Simulation summary

- PbSi5Ge6 (P3m1, no. 156), Bi_Ge (site 2 of 6), 1-in-18 replacement: DFT-PBE electronic DOS in a window of about ±0.4 eV centered on the Fermi energy 0.205 states/eV per atom
- TiZrHfGeO8 (Pmmm, no. 47): DFT-PBE V/N 11.6 A^3/atom
- ScHfMg2Ca2Ge4 (Amm2, no. 38): PET-OMat-S (machine-learned potential) formation energy per atom -0.53 eV/atom
- WNbS2Se2 (Cm, no. 8), sheet, 1-layer-thick film: PBE+D3(BJ) electronic DOS in a window of about ±0.2 eV centered on the Fermi energy 0.536 states/eV per atom
- sphalerite zinc selenide (110), thickness t = 4.0 Å: DFT-PBE E_vac − E_CBM 3.31 eV; vs experiment: electron affinity 4.12 eV ((110) face, photoemission ionisation energy minus band gap)
- Sn2CuAu, (010) film, ~11 Å thick ({0001} of the parent hexagonal lattice), outermost Sn replaced by In: DFT-PBE (remark: doubtful) electronic DOS in a window of about ±0.2 eV centered on the Fermi energy 0.546 states/eV per atom
- WSiGe (010) (Pmmn, no. 59), thickness t = 16.1 Å: DFT (r2SCAN) E_surf 2.08 J/m2
- TiZrHfN3 (P3m1, no. 156), Sn_Hf, 1-in-4 replacement: DFT (r2SCAN) electronic DOS in a window of about ±0.4 eV centered on the Fermi energy 0.349 states/eV per atom
- GaIn5S6, Zn_In (site 2 of 3) in a sheet, 1-in-15 replacement: PBE+D3 (remark: doubtful: it includes the strain energy of another functional's geometry) substitution energy 0.79 eV
- Fe2KAs2 (101) (I4/mmm, no. 139), thickness t = 7.1 Å: DFT-PBEsol mean nearest-neighbour distance 2.490 Å, distance between the top and bottom atomic planes of the slab 6.113 Å, shortest interatomic distance 2.265 Å
- Ta3HfC4 (Pm-3m, no. 221), N_C (next to 2 Hf and 4 Ta), 1-in-16 replacement: DFT-PBE (remark: doubtful) substitution energy -1.18 eV
- ordered W0.5Mo0.5Si2 (100) (C2/m, no. 12), thickness t = 11.7 Å: PET-OMat-S (machine-learned potential) E_surf 2.19 J/m2
- AlTaTiC (P-3m1, no. 164), Zn_Al, 1-in-8 replacement: PET-OMat-S (machine-learned potential) substitution energy 0.60 eV
- Ta4CP3 (Pm-3m): DFT (LDA) formation energy per atom -0.31 eV/atom
- LiBiO3 (lithium bismuthate) (R-3c, no. 167): PET-MAD-S 1.6 (machine-learned potential) V/N 11.9 A^3/atom
- TaSiAs (P4/nmm, no. 129): DFT (r2SCAN) electronic DOS in a window of about ±0.4 eV centered on the Fermi energy 0.227 states/eV per atom
- BiSnSbTe4 (R-3m, no. 166), sheet, 1-layer-thick film: LAK (remark: doubtful: it includes the strain energy of another functional's geometry) formation energy per atom -0.08 eV/atom
- SnGeTe2 (Cm), (010) surface, 8.6 Å film: PET-OMat-S (machine-learned potential) E_surf 0.19 J/m2
- ordered HgS0.5Te0.5 (R3m, no. 160), Sb_Te, 1-in-7 replacement: DFT-PBEsol a-axis length 4.359 Å, cell parameter along the c axis 21.73 Å, average distance from the dopant site to its 4 nearest neighbors 2.700 Å, change in cell volume per atom -0.440 %
- SnHf2S6, sheet: WC E_vac − E_CBM 5.55 eV
- berlinite-type gallium phosphate: DFT-PBEsol a-axis length 4.924 Å, cell parameter along the c axis 11.11 Å, ρ_calc 3.518 g cm⁻³, mean nearest-neighbour distance 1.588 Å, average distance between P and its 4 nearest neighbours 1.542 Å; vs experiment: a = 4.874, c = 11.033 Å (α-quartz structure, 173 K, diffraction), density 3.54 g/cm³ (trigonal (quartz form), X-ray density)
- ordered Sn0.25Ge0.75C, sheet: SevenNet-0 (machine-learned potential) average in-plane Young's modulus of the sheet 88.97 N/m
- PbS (lead(II) sulfide), (001) film, thickness ~15 Å, Cd replacing the outermost Pb atoms: DFT (LDA) mean nearest-neighbour distance 2.721 Å, thickness t measured between outermost atomic centres 11.55 Å, distance from a substituent to the closest unsubstituted atom of the slab 2.558 Å
- ordered SnSi1.5Ge0.5C2 (P3m1, no. 156): DFT-PBE electronic DOS in a window of about ±0.2 eV centered on the Fermi energy 0.111 states/eV per atom